{"formula": "Al2PbO4", "sg": "P21/m", "xc": "hybrid DFT (HSE06)", "volume [Å^3/atom]": 11.9, "experiment": "Al2PbO4 (P1): volume = 14.14 Å³/atom (diffraction)"}
{"formula": "BiHgSrNa", "sg": "F-43m", "case": "-4.5% biaxial strain in the (001) plane", "xc": "DFT-PBEsol", "ΔE vs. the undeformed cell [meV atom⁻¹]": 25.16, "mean biaxial stress (tension positive) [GPa]": -3.051}
{"formula": "Pb2NaF5", "sg": "I4/mmm", "xc": "rev-vdW-DF2", "remark": "doubtful", "lattice constant c [Å]": 13.41}
{"formula": "Bi2Sr3Se6", "sg": "R-3m", "xc": "BEEF-vdW", "harmonic average of the effective mass of holes over crystal directions [m₀]": 0.682}
{"formula": "SnLaSr2O", "sg": "P4/mmm", "xc": "r2SCAN-L", "density of states within about 0.2 eV of the Fermi energy [states/eV per atom]": 0.487}
{"formula": "Ni2AuCuIn8", "sg": "P422", "case": "+2.25% shear strain between [001] and [110]", "xc": "DFT (r2SCAN)", "⟨dNN⟩ [Å]": 2.694, "distance from copper to the closest atom in its first coordination shell [Å]": 2.655, "maximum distance from Cu to its first-shell neighbors [Å]": 2.964}
{"formula": "CoFeSi", "sg": "P63/mmc", "xc": "DFT (r2SCAN)", "volume [Å^3/atom]": 11.1}
{"formula": "Al2GaP3", "sg": "P3m1", "case": "+1.6% uniaxial strain along [0001], other dimensions held", "xc": "GW (G₀W₀@PBE)", "calculated VBM–CBM gap [eV]": 2.20}
{"formula": "HgCdAgBSe4", "sg": "I-4", "case": "+3% uniaxial strain along [100]", "xc": "PET-OMAD-S (machine-learned potential)", "ΔE vs. the undeformed cell [meV atom⁻¹]": 2.470, "uniaxial stress (+ tensile, − compressive) [GPa]": 1.152}
{"formula": "CoTa", "sg": "Cmcm", "xc": "DFT-PBEsol", "volume [Å^3/atom]": 13.9}
{"formula": "AlRu9", "sg": "P-6m2", "case": "-1.5% biaxial strain in the (11-20) plane", "xc": "DFT (r2SCAN)", "volume [Å^3/atom]": 13.3}
{"formula": "AuMgB4", "sg": "P6/mmm", "xc": "MS2", "calculated VBM–CBM gap [eV]": 0.00}
{"formula": "Ag3Co3W2", "sg": "Amm2", "xc": "MS1", "density of states within about 0.2 eV of the Fermi energy [states/eV per atom]": 0.962}
{"formula": "GaIr2B2", "sg": "I4/mmm", "xc": "OFR2", "formation energy from the elements [eV/atom]": -0.31}
{"formula": "CuAuSe", "sg": "Cmcm", "xc": "MACE-MPA-0 (machine-learned potential)", "volume [Å^3/atom]": 21.0}
{"formula": "Ru3Mo2W3", "sg": "Pm", "case": "at 5 GPa", "xc": "DFT-PBEsol", "volume [Å^3/atom]": 14.6}
{"formula": "CdCu2ZnO4", "sg": "Cmmm", "xc": "DFT-PBEsol", "volume [Å^3/atom]": 10.3}
{"formula": "C6Al2Cl10N2S4", "sg": "P-1", "case": "-2% uniaxial strain along [001]", "xc": "r2SCAN+D3(BJ)", "remark": "doubtful", "harmonic average of the effective mass of holes over crystal directions [m₀]": 2.638}
{"formula": "Sn4PdSc5", "sg": "P4/mmm", "xc": "DFT (r2SCAN)", "crystallographic density Dx [g/cm^3]": 6.153, "⟨dNN⟩ [Å]": 3.045, "cell parameter a [Å]": 3.285, "lattice constant c [Å]": 20.16, "average distance from the Sn site to its 12 nearest neighbors [Å]": 3.187}
{"formula": "In2AuCuPd6", "sg": "P-1", "case": "-1.6% biaxial strain in the (001) plane", "xc": "hybrid DFT (HSE06)", "calculated VBM–CBM gap [eV]": 0.00}
{"formula": "AgCuF6", "sg": "P312", "xc": "PET-MAD-S 1.6 (machine-learned potential)", "K0 [GPa]": 68}
{"formula": "Li2SiF6", "sg": "P321", "xc": "DFT-PBEsol", "lowest Γ-point phonon frequency excluding acoustic modes (imaginary reported as negative) [1/cm]": 87.52, "mean clamped-ion dielectric constant": 1.996, "n∞ (orientational average)": 1.413, "Δn (ne − no)": -0.008}
{"formula": "Ga2Ru8TaZr5", "sg": "P2/m", "xc": "DFT-PBEsol", "calculated VBM–CBM gap [eV]": 0.00}
{"formula": "AlFe7", "sg": "Fm-3m", "xc": "PBEsol+SOC", "density of states within about 0.2 eV of the Fermi energy [states/eV per atom]": 1.009, "largest atomic spin magnetic moment [μ_B]": 2.404, "largest absolute orbital contribution to an atom's magnetic moment [μ_B]": 0.088}